Calculated properties

Q: What does DFT (PBEsol) give for hafnium disilicide in P6/mmm, no. 191?
A: The average volume per atom is 16.0 Å3/atom.
In experiments on HfSi2 (Cmcm), the volume is 16.23 Å³/atom (diffraction).

Q: What does DFT (PBEsol) give for InGaO3 in R3c, no. 161 (uniaxial strain ε = +0.8% along [11-20])?
A: The lowest optical-branch frequency at the BZ center (negative for an imaginary mode) is 132.6 cm-1.

Task: estimate the DFT (PBE) result for PbMoCSn in P3m1, no. 156.
Answer: ρ 8.434 g/cm3, ⟨dNN⟩ 2.266 Å, lattice constant a 3.346 Å, lattice parameter c 8.811 Å and average distance from the Mo site to its first coordination shell 1.868 Å

Q: What does GFN1-xTB (tight binding) give for SnGe7Si4 in Cm, no. 8 (biaxial ε∥ = -2.25%, (010) plane)?
A: The strain energy is 10.30 meV atom⁻¹ and the avg. in-plane stress (+ = tension) is -2.966 GPa.

Q: What does AM05 give for a 2D slab of HfZr3S8?
A: The hole effective mass mh* harmonically averaged over directions is 0.244 m_e.

Task: estimate the DFT (PBE) result for Ca2ScVO6 in I4/m (-2% biaxial strain in the (001) plane).
Answer: me* 1.05 m_e

Q: What does PET-OMAD-S (machine-learned potential) give for AgBiO2 in P4mm, no. 99 (at p = 1.5 GPa) (remark: without LO-TO splitting)?
A: The ω_max(Γ) is 387 cm-1.

Q: What does DFT (PBE) give for MgHfSb2 in R-3m (on the lattice of MgHfBi2)?
A: The calculated E_gap is 0.00 eV.